Computed values

tetragonal CsMg4SbBi2 (P4/mmm, No. 123) by SevenNet-l3i5 (machine-learned potential) → modulus of rigidity (Hill average) 6.35 GPa, modulus of elasticity (Hill average) 16.76 GPa, c11 25.92 GPa, c12 9.34 GPa, c13 10.87 GPa, c33 24.91 GPa
cubic Li12BiSb3 (Pm-3m, No. 221) by LDA → modulus of rigidity (Hill average) 30.59 GPa, modulus of elasticity (Hill average) 71.92 GPa, maximum zone-centre vibrational frequency of the computational cell 409.6 cm-1, E_mix (ref. Li3Sb and Li3Bi, both Fm-3m) 1.367 meV per atom, ν (Hill average) 0.175
tetragonal CaMgSn (P4/nmm, No. 129) by PET-OMAD-S (machine-learned potential) → modulus of rigidity (Hill average) 25.63 GPa, modulus of elasticity (Hill average) 63.19 GPa, c11 76.64 GPa, c12 13.14 GPa, c13 26.40 GPa, c33 69.89 GPa
HfSnS4 (Pnc2) by PET-OMAD-S (machine-learned potential) → modulus of rigidity (Hill average) 29.20 GPa, modulus of elasticity (Hill average) 78.34 GPa, maximum zone-centre vibrational frequency of the computational cell 374.1 cm-1, E_mix (ref. SnS2 and HfS2, both Pbcn) 12.38 meV per atom, ν (Hill average) 0.342, polycrystalline longitudinal elastic wave velocity vl 4.729 km s⁻¹
cubic CuSn2 (Fm-3m, No. 225) by PBEsol → modulus of rigidity (Hill average) 12.44 GPa, modulus of elasticity (Hill average) 35.36 GPa, c11 117.5 GPa, c12 53.11 GPa, c44 5.75 GPa, ν (Hill average) 0.421
hexagonal Ge3PbC4 (P-6m2, No. 187) by rev-vdW-DF2 → modulus of rigidity (Hill average) 32.88 GPa, modulus of elasticity (Hill average) 84.51 GPa, c11 322.9 GPa, c12 146.3 GPa, c13 3.79 GPa, c33 24.26 GPa
Hf2TiN2 (R-3m) by HSE06 → modulus of rigidity (Hill average) 148.2 GPa, modulus of elasticity (Hill average) 363.6 GPa, c11 425.1 GPa, c12 90.38 GPa, c13 135.4 GPa, c33 422.7 GPa
Co3CuAl2 (P4mm) by r2SCAN (remark: doubtful) → modulus of rigidity (Hill average) 73.96 GPa, modulus of elasticity (Hill average) 186.8 GPa, c11 170.1 GPa, c12 78.53 GPa, c13 139.0 GPa, c33 220.9 GPa
hexagonal Zr2AgAuZn2 (P-6m2, No. 187) by PET-MAD-S 1.6 (machine-learned potential) → modulus of rigidity (Hill average) 39.86 GPa, modulus of elasticity (Hill average) 106.0 GPa, c11 185.5 GPa, c12 85.28 GPa, c13 78.19 GPa, c33 112.7 GPa
Rb2AcYS4 (P2/m) by SevenNet-l3i5 (machine-learned potential) → modulus of rigidity (Hill average) 20.24 GPa, modulus of elasticity (Hill average) 50.55 GPa, ν (Hill average) 0.249, polycrystalline longitudinal elastic wave velocity vl 3.807 km s⁻¹, speed of sound (shear waves, polycrystal) 2.202 km s⁻¹, θD from the mean sound velocity 232.7 K
tetragonal barium calcium tungstate (Ba2CaWO6) (I4/m, No. 87) by PET-OMAD-S (machine-learned potential) → modulus of rigidity (Hill average) 50.71 GPa, modulus of elasticity (Hill average) 133.0 GPa, c11 193.6 GPa, c12 79.99 GPa, c13 71.02 GPa, c33 227.2 GPa
tetragonal Fe4Ag5 (I4/mmm, No. 139) by EAM (force field) → modulus of rigidity (Hill average) 46.33 GPa, modulus of elasticity (Hill average) 123.6 GPa, c11 202.4 GPa, c12 65.26 GPa, c13 104.5 GPa, c33 164.7 GPa
trigonal CuAgAl2O4 (P-3m1, No. 164), 2/2 superlattice by PET-OMat-S (machine-learned potential) → modulus of rigidity (Hill average) 69.29 GPa, modulus of elasticity (Hill average) 181.0 GPa, ν (Hill average) 0.306, polycrystalline longitudinal elastic wave velocity vl 6.670 km s⁻¹, speed of sound (shear waves, polycrystal) 3.527 km s⁻¹, θD from the mean sound velocity 531.3 K
tetragonal SnBiO2I (I4mm, No. 107) by rev-vdW-DF2 → modulus of rigidity (Hill average) 25.02 GPa, modulus of elasticity (Hill average) 62.14 GPa, c11 97.47 GPa, c12 56.23 GPa, c13 23.59 GPa
Rb2Na2SeTe (P4mm) by PET-OMat-S (machine-learned potential) → modulus of rigidity (Hill average) 9.35 GPa, modulus of elasticity (Hill average) 23.64 GPa, c11 31.81 GPa, c12 5.81 GPa, c13 12.45 GPa, c33 25.60 GPa
rhombohedral strontium carbonate (SrCO3) (R3m, No. 160) by MACE-MPA-0 (machine-learned potential) → modulus of rigidity (Hill average) 26.03 GPa, modulus of elasticity (Hill average) 66.96 GPa, c11 130.7 GPa, c12 50.71 GPa, c13 29.67 GPa, c33 50.74 GPa; vs experiment: SrCO3 (Pnma): shear modulus 31 GPa (Brillouin scattering)
Ga4SnAs2Se (I-42m) by PBEsol → modulus of rigidity (Hill average) 31.95 GPa, modulus of elasticity (Hill average) 80.73 GPa, c11 86.10 GPa, c12 43.67 GPa, c13 41.43 GPa, c33 86.35 GPa
tetragonal Ti2NbSb (P4/mmm, No. 123) by MACE-MPA-0 (machine-learned potential) → modulus of rigidity (Hill average) 51.66 GPa, modulus of elasticity (Hill average) 137.6 GPa, c11 186.8 GPa, c12 122.6 GPa, c13 94.42 GPa, c33 232.9 GPa
monoclinic Pb2CrSbO6 (C2/m, No. 12) by PBEsol → modulus of rigidity (Hill average) 67.32 GPa, modulus of elasticity (Hill average) 178.1 GPa, maximum spin magnetic moment on a single atom 2.468 μB, ν (Hill average) 0.322, polycrystalline longitudinal elastic wave velocity vl 5.295 km s⁻¹, speed of sound (shear waves, polycrystal) 2.711 km s⁻¹
cubic Ag3AsSe4 (P-43m, No. 215) by BLYP → modulus of rigidity (Hill average) 8.00 GPa, modulus of elasticity (Hill average) 22.40 GPa, c11 43.92 GPa, c12 34.19 GPa, c44 11.15 GPa, ν (Hill average) 0.400
IrRhZnAl (F-43m) by SevenNet-l3i5 (machine-learned potential) → modulus of rigidity (Hill average) 58.17 GPa, modulus of elasticity (Hill average) 159.1 GPa, c11 247.2 GPa, c12 176.1 GPa, c44 80.95 GPa, ν (Hill average) 0.367
SrLaCu (Cmcm) by MACE-MPA-0 (machine-learned potential) (remark: doubtful: it relaxed to a cell whose proportions differ from the given one's by over 8%) → modulus of rigidity (Hill average) 7.95 GPa, modulus of elasticity (Hill average) 21.28 GPa, ν (Hill average) 0.339, polycrystalline longitudinal elastic wave velocity vl 2.639 km s⁻¹, speed of sound (shear waves, polycrystal) 1.304 km s⁻¹, θD from the mean sound velocity 134.1 K
TaWCr2 (Fm-3m) by PET-OMAD-S (machine-learned potential) → modulus of rigidity (Hill average) 91.64 GPa, modulus of elasticity (Hill average) 244.4 GPa, c11 425.1 GPa, c12 154.2 GPa, c44 70.22 GPa, ν (Hill average) 0.333
Cd3ZnS2Te2 (R3m) by Stillinger-Weber (force field) → modulus of rigidity (Hill average) 27.41 GPa, modulus of elasticity (Hill average) 70.30 GPa, c11 88.95 GPa, c12 33.89 GPa, c13 34.29 GPa, c33 102.7 GPa
MgCdHg2Te4 (I-42m) by PBEsol → modulus of rigidity (Hill average) 13.25 GPa, modulus of elasticity (Hill average) 35.81 GPa, c11 50.92 GPa, c12 35.32 GPa, c13 34.73 GPa
tetragonal Ba3PtO4 (I4/mmm, No. 139) by PBEsol → modulus of rigidity (Hill average) 34.10 GPa, modulus of elasticity (Hill average) 91.18 GPa, c11 211.5 GPa, c12 128.0 GPa, c13 32.04 GPa
rhombohedral MgCdHg3Te5 (R3m, No. 160) by PET-OMat-S (machine-learned potential) → modulus of rigidity (Hill average) 13.62 GPa, modulus of elasticity (Hill average) 35.89 GPa, c11 55.41 GPa, c12 24.14 GPa, c13 19.53 GPa, c33 58.27 GPa
trigonal BiSbSSe2 (P3m1, No. 156) by rVV10 → modulus of rigidity (Hill average) 15.55 GPa, modulus of elasticity (Hill average) 40.78 GPa, c11 78.59 GPa, c12 27.01 GPa, c13 20.62 GPa, c33 44.89 GPa
orthorhombic In3AlAs2Sb2 (Fmm2, No. 42) by r2SCAN → modulus of rigidity (Hill average) 27.90 GPa, modulus of elasticity (Hill average) 71.26 GPa, ν (Hill average) 0.277, HV (empirical estimate) 4.213 GPa, polycrystalline longitudinal elastic wave velocity vl 4.148 km s⁻¹
trigonal Lu3Sb2S (P-3m1, No. 164) by MACE-MPA-0 (machine-learned potential) → modulus of rigidity (Hill average) 40.54 GPa, modulus of elasticity (Hill average) 102.1 GPa, c11 115.5 GPa, c12 36.32 GPa, c13 55.02 GPa, c33 112.8 GPa
tetragonal Zn4SnSiO8 (I-4, No. 82) by SevenNet-0 (machine-learned potential) → modulus of rigidity (Hill average) 31.12 GPa, modulus of elasticity (Hill average) 85.39 GPa, maximum zone-centre vibrational frequency of the computational cell 821.4 cm-1, ν (Hill average) 0.372, polycrystalline longitudinal elastic wave velocity vl 5.572 km s⁻¹, speed of sound (shear waves, polycrystal) 2.515 km s⁻¹
cubic Ni3PtAl8 (Pm-3m, No. 221) by SevenNet-0 (machine-learned potential) → modulus of rigidity (Hill average) 31.39 GPa, modulus of elasticity (Hill average) 86.35 GPa, maximum zone-centre vibrational frequency of the computational cell 342.9 cm-1, E_mix (ref. PtAl2 and NiAl2, both Fm-3m) 19.79 meV per atom, ν (Hill average) 0.375, polycrystalline longitudinal elastic wave velocity vl 5.492 km s⁻¹